* Cd4Se3Te (Cm): DFT-PBEsol calculated lowest direct band-gap energy E_dir 0.260 eV
* CrZrCN (R3m): DFT (LDA) (remark: not the ground state) magnetic moment per atom 0.51 Bohr magnetons per atom
* HfO2 (Pca2_1): DFT-PBEsol incompressibility 231 GPa [experiment: HfO2 (PbCl2 type, Pnma): bulk modulus = 340 GPa]
* Fe5Co3PtNi (Amm2), +2% biaxial strain in the (001) plane: DFT-PBEsol longest Fe bond length in the first coordination shell 2.631 angstrom, lattice strain Δd/d_0 of the (001) planes -3.231 %
* TaWS4 (P-6m2): DFT (LDA) density of states N(E) averaged over approximately E_F ± 0.2 eV 0.396 states/eV per atom
* Ga2SeTe2 (R-3m), on the lattice of Sb2SeTe2: rev-vdW-DF2 density of states N(E) averaged over approximately E_F ± 0.2 eV 0.537 states/eV per atom
* ZrTiN2 (P-3m1): DFT-PBEsol formation energy from the elements -1.61 eV per atom
* Ti3Zn (Pmm2): PET-OMat-S (machine-learned potential) incompressibility 101 GPa
* ScNb2AsS4 (P-3m1): vdW-DF-C09 calculated bandgap 0.00 eV
* fcc Pt: DFT-r2SCAN volume 15.3 Å³ per atom [experiment: volume = 15.09 Å³/atom (diffraction)]
* Pb4S2TeSe (Pm): rVV10 incompressibility 37 GPa
* TiSi3Ge4 (P-43m): DFT-PBEsol lowest optical phonon frequency at Γ (imaginary shown as negative) 65.84 cm^-1